First-principles data

Formula & Symmetry & Case & Method & Remark & Result & observed \\
\hline
B2NP & P3m1 & +2% biaxial strain in the (11-20) plane, other dimensions held & PET-MAD-S 1.6 (machine-learned potential) & - & softest optical mode frequency at q = 0 (negative if unstable) 305.1 cm⁻¹ & - \\
orthorhombic AuNi3Sn4 & Pmma, orthorhombic & - & PET-OMat-S (machine-learned potential) & - & G_Hill 32.52 GPa; Young's modulus (Voigt–Reuss–Hill average) 87.95 GPa; Hill-averaged Poisson ratio 0.352; longitudinal sound velocity v_l (polycrystalline) 3.917 km/s; aggregate shear-wave velocity V_S 1.870 km/s; Debye temperature derived from elastic moduli 234.9 K & - \\
orthorhombic Au2PbSb2 & Cmcm, orthorhombic & - & r2SCAN+SOC & doubtful: it includes the strain energy of another functional's geometry & formation energy per atom 0.19 eV per atom & - \\
cubic AlP & - & - & PBEsol+D3 & - & bulk modulus K 87 GPa & bulk modulus = 95 GPa \\
trigonal SnSi2 & P3m1, trigonal & - & GFN1-xTB (tight binding) & - & volume per atom 25.4 Å³ per atom & - \\
rock-salt ScN & Fm-3m & +2% uniaxial strain along [001] & r2SCAN & - & elastic strain energy 4.846 meV atom⁻¹; uniaxial normal stress (compression negative) 6.567 GPa & - \\
cubic LiSrTiH6 & F-43m, cubic & -2% uniaxial strain along [111] & PBEsol & - & lattice parameter along the a axis 7.561 angstrom; crystallographic density D_x 2.283 g cm⁻³; mean nearest-neighbour (NN) spacing 1.940 angstrom; minimum distance from Li to its nearest neighbors 1.904 angstrom; distance from lithium to the furthest atom in its first coordination sphere 1.963 angstrom; average transverse strain 0.717 % & - \\
HfZr2TiO8 & I-42m & - & PBE & - & electron effective mass m* 2.97 m_e & - \\
γ-In2S3 & P-3m1, trigonal & -2% biaxial strain in the (0001) plane & PET-OMat-S+D3(BJ) (machine-learned potential) & - & volume per atom 21.7 Å³ per atom & unstrained In2S3 (R-3c): volume = 21.83 Å³/atom (diffraction) \\
Co2BeGa & Fm-3m & - & PBEsol & - & mean Fermi velocity ⟨v_F⟩ 4.134 10⁵ m/s; isotropically averaged Drude plasma energy 5.368 eV; ρ_0λ averaged over transport directions 9.468 10⁻¹⁶ Ω m² & - \\
rhombohedral ordered Mg0.625Hg0.375S0.5Se0.5 & R3m, rhombohedral & +1.5% biaxial strain in the (0001) plane & PBE & - & lattice parameter along the a axis 4.270 angstrom; c 81.62 angstrom; crystallographic density D_x 4.513 g cm⁻³; mean nearest-neighbour (NN) spacing 2.565 angstrom; minimum distance from Mg to its nearest neighbors 2.466 angstrom; distance from magnesium to the furthest atom in its first coordination sphere 2.603 angstrom & - \\
rhombohedral ordered Zr0.25Hf0.75N & R-3m, rhombohedral & - & PBEsol & - & density of states within about 0.2 eV of the Fermi energy 0.305 states/eV per atom & - \\
tetragonal TiTaCSi & P4/mmm, tetragonal & - & MACE-MPA-0 (machine-learned potential) & without LO-TO splitting & highest optical phonon frequency at Γ 498 cm⁻¹ & - \\
wurtzite MgTe & P63mc, hexagonal & +2.4% biaxial strain in the (11-20) plane & PET-MAD-S 1.6 (machine-learned potential) & - & volume per atom 34.7 Å³ per atom & unstrained MgTe (P63mc): volume = 33.00 Å³/atom (diffraction) \\
GeBiSbTe4 & I-4m2 & - & PET-OMAD-S (machine-learned potential) & - & softest optical mode frequency at q = 0 (negative if unstable) -82.37 cm⁻¹ & - \\
trigonal ordered Ge0.625Si0.375 & P3m1, trigonal & +3.6% uniaxial strain along [1-100], other dimensions held & GFN1-xTB (tight binding) & without LO-TO splitting & highest optical phonon frequency at Γ 396 cm⁻¹ & - \\
gamma-InSe & R3m, rhombohedral & - & rVV10 & - & volume per atom 30.6 Å³ per atom & - \\
hexagonal GaBNP & P-6m2, hexagonal & - & RPBE+D3 & - & calculated lowest direct bandgap 0.560 eV & - \\
tetragonal BaAl2TiO6 & I-42m, tetragonal & - & rigid-ion Morse (force field) & doubtful: it relaxed to a cell whose proportions differ from the given one's by over 8%; without LO-TO splitting & highest optical phonon frequency at Γ 822 cm⁻¹ & - \\
monoclinic CuP2SbSe6 & C2, monoclinic & - & LDA & doubtful: it includes the strain energy of another functional's geometry & formation energy per atom -0.07 eV per atom & - \\
rhombohedral ordered In0.75Al0.25As & R3m, rhombohedral & -2.4% biaxial strain in the (0001) plane & PET-MAD-S 1.6 (machine-learned potential) & - & volume per atom 26.1 Å³ per atom & - \\
BeCd3S3Se & R3m & - & PBEsol & - & crystallographic density D_x 4.736 g cm⁻³; mean nearest-neighbour (NN) spacing 2.376 angstrom; lattice parameter along the a axis 3.980 angstrom; c 39.98 angstrom; average of the 4 shortest interatomic distances from the Cd site 2.527 angstrom & - \\
rutile SnO2 & - & +2.4% biaxial strain in the (110) plane, other dimensions held & PBE & - & softest optical mode frequency at q = 0 (negative if unstable) 122.6 cm⁻¹ & - \\
cubic Cs4CaPb3Br12 & Im-3m, cubic & - & LAK & - & formation energy per atom -1.84 eV per atom & - \\
monoclinic ordered MoS1.5Se0.5 & P21/m, monoclinic & +1.2% biaxial strain in the (001) plane & rev-vdW-DF2 & - & elastic strain energy 3.892 meV atom⁻¹; mean in-plane stress σ_∥ (positive = tensile) 2.939 GPa & - \\
rhombohedral ordered Sc0.6Al0.4N & R-3m, rhombohedral & -4.5% biaxial strain in the (0001) plane & PBEsol & - & calculated lowest direct bandgap 0.996 eV & - \\
tetragonal ordered SrZr0.5Ti0.5O3 & P4/mmm, tetragonal & - & PBEsol & - & formation energy per atom -3.29 eV per atom & - \\
hexagonal SbB5N6 & P-6m2, hexagonal & - & PBE+D3(BJ) & - & density of states within about 0.4 eV of the Fermi energy 0.156 states/eV per atom & - \\
rhombohedral BaPbS2 & R-3m, rhombohedral & -1% uniaxial strain along [11-20] & PET-OMAD-S (machine-learned potential) & - & elastic strain energy 0.456 meV atom⁻¹; uniaxial normal stress (compression negative) -0.499 GPa & - \\
trigonal ordered In0.5Al0.5P0.5As0.5 & P3m1, trigonal & -0.8% biaxial strain in the (0001) plane & revPBE+D3(BJ) & - & volume per atom 23.4 Å³ per atom & - \\
SnTe & - & 2D form, -1.5% uniaxial strain in its plane, at right angles to a shortest lattice vector & HSE06@PBE & doubtful: the k-points may have missed a band edge, or a crossing of bands & electron affinity 3.24 eV & - \\
CSi9 & Imm2 & - & PET-OMAD-S (machine-learned potential) & - & bulk modulus K 99 GPa & - \\